Calculated properties

We ran PBE0 on the P_S defect (next to 3 Mg and 1 Zn) in monoclinic Mg2CdZnS4 (Pm) (1 in 16) (remark: doubtful) and found that its theoretical widest gap near the Fermi level is 1.776 eV and its net spin moment of the cell is 1 μB.
When a thin film exposing the (001) face of CdIn2 (about 8 Å thick ({111} on the underlying cubic axes), with Al for the outermost In) is calculated with PBE, the work function is 4.49 eV.
When Nb substituting for Ta in TaWS3Se (P3m1) (1 in 4) is calculated with PBE+D3(BJ), the substitution energy is -0.09 eV.
We ran SevenNet-l3i5 (machine-learned potential) on the neutral V_Al defect in monoclinic Sc3AlN4 (C2/m) (32-atom cell, from the pure elements) and found that its defect formation energy is 5.99 eV.
We ran LDA on a thin film exposing the (100) face of HgZnF4 (about 10 Å thick ({110} on the underlying tetragonal axes), with H for the outermost F) and found that its height between the outermost atoms is 8.929 Å and its distance from a replaced site to the nearest atom of the rest of the film is 1.803 Å.
When the (111) surface of damiaoite (PtIn2) (7.3 Å film) is calculated with PET-OMAD-S (machine-learned potential), the surface energy is 0.82 J/m2.
When a neutral K vacancy (site 2 of 2) in K4NaCl5 (C2/m) (30-atom cell, from the pure elements) is calculated with PBE+D3(BJ) (remark: doubtful: it includes the strain energy of another functional's geometry), the defect formation energy is 5.44 eV.
We ran WC on a (0001) film of Al (about 12 Å thick, with Cu for the outermost Al) (remark: doubtful) and found that its density of states within about 0.2 eV of the Fermi level is 0.331 states/eV per atom.
When cubic indium mononitride(110) (14.1 Å film) is calculated with r2SCAN, the electron affinity is 4.87 eV. Experiment gives InN (P63mc) an electron affinity of 5.8 eV.
We ran PBEsol on the As_Se defect (site 1 of 3) in tetragonal Ca2TeSe (P4/mmm) (1 in 8) (remark: doubtful) and found that its net spin moment of the cell is 0.299 μB and its largest spin moment on one atom is 0.079 μB.
We ran PBE on zinc orthosilicate phase II(110) (9.9 Å film) and found that its ionization energy is 7.71 eV.
We ran PBE on zinc-blende ZnS(110) (F-43m) (9.6 Å film) and found that its electron affinity is 3.72 eV. As measured, it has an electron affinity of 3.8 eV ((110) face, photoemission ionisation energy minus band gap).
When ZrRuNiSi2 (F222) is calculated with r2SCAN, the density of states within about 0.4 eV of the Fermi level is 0.444 states/eV per atom.
When the neutral H_i defect in trigonal Nb2CN (P3m1) (36-atom cell) is calculated with PBE, the density of states within about 0.4 eV of the Fermi level is 0.581 states/eV per atom.
We ran GFN1-xTB (tight binding) on hexagonal TaNbW2S4Se4 (P-6m2) and found that its density of states within about 0.4 eV of the Fermi level is 0.540 states/eV per atom and its highest zone-centre vibration of the computed cell is 356.8 cm⁻¹.
We ran HSE06 on 3C-carborundum (F-43m) and found that its theoretical widest gap near the Fermi level is 2.278 eV and its theoretical gap between filled and empty levels is 2.278 eV. Measurements on it find a band gap of 2.3 eV (β (cubic, 3C)).
When cubic SiSn(110) (F-43m) (10.6 Å film, hydrogen-capped) is calculated with HSE06@PBE, the theoretical band gap is 1.61 eV.
When the Ge_P defect in rhombohedral Al2NP (R3m) (1 in 7) is calculated with PBE+D3 (remark: doubtful: it includes the strain energy of another functional's geometry), the substitution energy is 2.15 eV.
When trigonal SnPb2SeTe2(10-10) (P-3m1) (7.7 Å film) is calculated with HSE06, the ionization energy is 5.09 eV.
We ran AM05 on Ge2BiSbTeSe4 (Cm) (remark: doubtful: it includes the strain energy of another functional's geometry) and found that its energy of mixing from Ge2BiSbTe5 and Ge2BiSbSe5 in the Cm structure is -1.231 meV/atom.
We ran PBEsol on the (110) surface of Ge (germanium) (8.0 Å film, hydrogen-capped) and found that its electron affinity is 3.52 eV.
We ran PBE on cubic Sr2CdHg (Fm-3m) and found that its volume is 33.0 Å³/atom.
We ran LAK on wurtzite aluminium antimonide (P63mc) (remark: doubtful: it includes the strain energy of another functional's geometry) and found that its energy of formation is -0.23 eV/atom. As measured, AlSb (F-43m) has a formation enthalpy of -50.4 kJ/mol (298 K).
We ran HSE06 on tetragonal Pb2STe (P4/mmm) and found that its theoretical band gap is 0.52 eV.